First-principles data

Q: What does r2SCAN+rVV10 give for AlF₆Pt (C2/m) (remark: doubtful: the average over energy may be far from the value at the Fermi level itself, and can even change the other way)?
A: The average DOS within approximately ±0.2 eV of the Fermi level is 0.682 states/eV per atom.

Q: What does Stillinger-Weber (force field) give for wurtzite SeZn (pressure: 1 GPa)?
A: The volume is 22.4 Å^3/atom.
Experiment gives SeZn (P63mc) at ambient pressure a volume of 22.39 Å³/atom (diffraction).

Task: estimate the HSE06 result for CaSe₂Sn (R3̄m) (remark: doubtful: it includes the strain energy of another functional's geometry).
Answer: E_f -1.26 eV per atom

Task: estimate the r²SCAN result for NiPZr (P6̄m2).
Answer: bulk resistivity at room temperature 43.4 micro-ohm cm

Task: estimate the HSE06 result for MgLi2SnTe4 (I-4).
Answer: calculated min. direct gap 2.213 eV and hole effective mass mh* harmonically averaged over directions 0.457 m₀

Q: What does MS1 give for B20 AlPd?
A: The calculated electronic band gap is 0.00 eV.

Task: estimate the HSE06 result for KNbO₃ (P4mm).
Answer: wavenumber of the lowest-lying optical phonon at the Brillouin zone centre (negative if imaginary) -116.3 cm⁻¹

Q: What does PBEsol give for CaSnTe₂ (P4/mmm)?
A: The E_f is -0.97 eV per atom.

Task: estimate the r²SCAN result for CuNiRhTa (I4̄m2).
Answer: E_f -0.36 eV per atom

Q: What does PBEsol give for BiCu₂O₆Y (R3)?
A: The total magnetic moment per atom is 0.00 μ_B/atom.

Q: What does mTASK give for Ca2FeCo3Si2P2 (C2)?
A: The average DOS within approximately ±0.2 eV of the Fermi level is 0.405 states/eV per atom.

Task: estimate the r²SCAN result for Pd₂Pt (Cmcm).
Answer: ρ 15.05 g cm⁻³, mean nearest-neighbour distance 2.750 Å, a-axis length 3.945 Å, lattice parameter b 11.73 Å, c-axis length 3.890 Å and average distance from the Pd site to its 12 nearest neighbors 2.769 Å

Task: estimate the TASK result for MnO (Cmc2₁) ((001)-plane biaxial strain: -3%).
Answer: total magnetic moment per atom 0.00 μ_B/atom

Q: What does PET-OMat-S (machine-learned potential) give for CuIrSn₄ (P4/mmm)?
A: The C44 is 16.60 GPa, the Poisson's ratio νH in the Hill approximation is 0.382, the speed of sound (longitudinal, polycrystalline) is 3.469 km/s, the vt (polycrystal) is 1.515 km/s and the Debye characteristic temperature from elastic data is 181.0 K.

Q: What does PBEsol give for BLaNNi (P4/nmm)?
A: The volume is 12.6 Å^3/atom.
Measurements on BLaNNi (P4/nmm) find a volume of 13.29 Å³/atom (diffraction).

Task: estimate the HSE06 result for BaIn₄La (P6/mmm) (remark: doubtful: it relaxed to a cell whose proportions differ from the given one's by over 8%).
Answer: volume 32.3 Å^3/atom